Simulation summary

hafnium tantalum selenide (HfTaSe4) in P2/m, No. 10
functional: optB86b-vdW
calculated VBM–CBM gap: 0.00 eV

InGaAlAs3 in Imm2, (010) surface, 10.4 Å film
functional: DFT (PBE)
surface energy σ: 0.56 J m-2

Cu3Au-type MnZn3, neutral oxygen interstitial, simulation box of 32 atoms
functional: DFT (PBE)
remark: not the ground state
density of electronic states g(E) within roughly 0.4 eV on either side of the Fermi level: 0.498 states/eV per atom
spin polarisation of the electronic states near the Fermi level: -23.47 %

TaSiC2 in P3m1, No. 156, neutral silicon self-interstitial, simulation box of 36 atoms
functional: DFT (PBEsol)
displacement d_max of the most displaced host atom: 2.118 Å

barium sodium osmium oxide (Ba2NaOsO6) in Fm-3m, No. 225
functional: vdW-DF-C09
remark: doubtful
density of electronic states g(E) within roughly 0.4 eV on either side of the Fermi level: 0.404 states/eV per atom
maximum spin magnetic moment on a single atom: 0.001 μB

yttrium chloride (YCl) in R-3m, No. 166, two-dimensional crystal, 3 layers thick
functional: PBE+D3(BJ)
cleavage energy E_cl: 0.24 J m-2

M'-YTaO4 in P2/c, No. 13, (010) surface, 16.3 Å thick
functional: DFT (PBEsol)
IP: 7.63 eV

WSSe in P-3m1, No. 164, two-dimensional crystal, 2 layers thick
functional: HSE06@PBE
calculated VBM–CBM gap: 1.58 eV
measured: WSSe (P3m1): optical gap 1.89 eV (film, 1 layer, 4 K, reflectance contrast and photoluminescence)

ScAlCl6 in R-3, Ge substituting for Al, 1 in 4
functional: DFT (PBE)
a-axis length: 6.262 Å
unit-cell parameter c: 16.76 Å
⟨d_NN⟩ (dopant site, 6-fold coordination): 2.480 Å
relative change in volume per atom: 1.660 %

HfSiC2 in R3m, No. 160, silicon-site gallium, 1 in every 7 substituted
functional: r2SCAN meta-GGA
remark: doubtful: it includes the strain energy of another functional's geometry
ΔE_sub: 1.62 eV

V-Ag compound VAg3 in Pm-3m, No. 221
functional: DFT (PBE)
density of electronic states g(E) within roughly 0.2 eV on either side of the Fermi level: 0.697 states/eV per atom
average Fermi velocity: 3.359 10⁵ m/s
spin polarisation of the electronic states near the Fermi level: 35.73 %
maximum spin magnetic moment on a single atom: 2.716 μB
G_VRH: 28.05 GPa
Hill Young's modulus E_H: 76.53 GPa

Li8In4AlGaAs2 in C2/m
functional: PBE+D3(BJ)
density of electronic states g(E) within roughly 0.4 eV on either side of the Fermi level: 0.291 states/eV per atom

HfTiS4 in P-3m1, As substituting for S (next to 3 Ti), 1 in 16
functional: vdW-DF
calculated E_LUMO − E_HOMO: 0.000 eV

Cu2O in Pn-3m, (111) surface, 4.9 Å film
functional: DFT (PBEsol)
surface energy σ: 0.92 J m-2

ordered Ta0.5Nb0.5S2 in P-3m1, No. 164
functional: PBE+D3(BJ)
density of electronic states g(E) within roughly 0.4 eV on either side of the Fermi level: 0.467 states/eV per atom

magnesium cadmium selenide (MgCd2Se3) in P63mc, No. 186, (10-10) surface, 7.5 Å thick
functional: PET-OMat-S+D3(BJ) (machine-learned potential)
surface energy σ: 0.45 J m-2

HfZrCN in R3m, No. 160
functional: DFT (PBEsol)
density of electronic states g(E) within roughly 0.4 eV on either side of the Fermi level: 0.240 states/eV per atom

ordered Sn1.5Ge1.5N4 in P-6, No. 174, nitrogen-site carbon (next to 3 Sn), 1 in every 16 substituted
functional: DFT (PBEsol)
remark: doubtful
net magnetic moment of the simulation cell (spin only): 0.500 μB
maximum spin magnetic moment on a single atom: 0.225 μB

hafnium sulfide (Hf2S) in P63/mmc, No. 194
functional: DFT (PBE)
a-axis length: 3.383 Å
unit-cell parameter c: 11.79 Å
crystal density: 11.06 g/cm³
⟨d_NN⟩: 2.628 Å
minimum nearest-neighbour distance: 2.628 Å
measured: a = 3.377, c = 11.851 Å (powder, X-ray diffraction), density 11 g/cm³ (x-ray)

B9GeAl2Sb12 in Cm, close pair
functional: DFT (PBEsol)
remark: doubtful: the cells may differ in a second way, such as a distortion that only some of them made, so their differences needn't come from the stated change
density of electronic states g(E) within roughly 0.4 eV on either side of the Fermi level: 0.168 states/eV per atom
pair binding energy (negative = bound): -1.410 eV

BiSb3Se3Te3 in Cm
functional: HSEsol
remark: doubtful: the step to a band edge, which was taken from another method's bands, may not hold here
calculated direct gap E_g,dir: 0.194 eV

CoFe in Imma, (001) surface, 7.9 Å film
functional: DFT (PBEsol)
density of electronic states g(E) within roughly 0.2 eV on either side of the Fermi level: 0.797 states/eV per atom
spin polarisation of the electronic states near the Fermi level: -60.74 %
maximum spin magnetic moment on a single atom: 2.819 μB

hafnium carbide (Hf8C5) in R-3m, No. 166, carbon-site oxygen (site 3 of 3), 1 in every 10 substituted
functional: DFT (PBE)
remark: doubtful: it includes the strain energy of another functional's geometry
ΔE_sub: -3.56 eV

SrRh2Ge2 in I4/mmm, (101) surface, 7.9 Å film
functional: r2SCAN meta-GGA
density of electronic states g(E) within roughly 0.2 eV on either side of the Fermi level: 0.662 states/eV per atom